BaSnZr$_{2}$O$_{6}$ (Pmm2, no. 25) by WC → volume 15 Å3/atom
MoSe$_{2}$, two-dimensional structure by HSE06@PBE → CBM depth below vacuum 3.3 eV
BaSrZrSnO$_{6}$ (P4/mmm, no. 123) by DFT-PBE → volume 15 Å3/atom
Cd$_{7}$Si (P4/mmm, no. 123) by MACE-MPA-0 (machine-learned potential) (remark: without LO-TO splitting) → top zone-centre optical mode 119 cm^-1
cubic BaSnO3 (Pm-3m) by DFT-PBE → ρ$_{calc}$ 6.882 g/cm3, average nearest-neighbor distance ⟨d$_{NN}$⟩ 2.266 Å, unit-cell edge length a 4.186 Å, average Ba-site bond length (12 nearest neighbors) 2.960 Å [measured: density = 7.24 g/cm³ (cubic, 298 K), a = 4.11 Å (cubic)]
InGa2PAs2 (Imm2) by DFT-PBE → volume 25 Å3/atom
CaZnFe4O8 (R3m) by DFT-PBE → unit-cell edge length a 5.945 Å, c-axis lattice parameter 15.48 Å, ρ$_{calc}$ 4.802 g/cm3, average nearest-neighbor distance ⟨d$_{NN}$⟩ 1.971 Å
Rb2PbO3 (Cmcm), +1.6% uniaxial strain along [100] by PBE+D3 → volume 21 Å3/atom [measured: unstrained Rb2PbO3 (Cmc21): volume = 20.34 Å³/atom (diffraction)]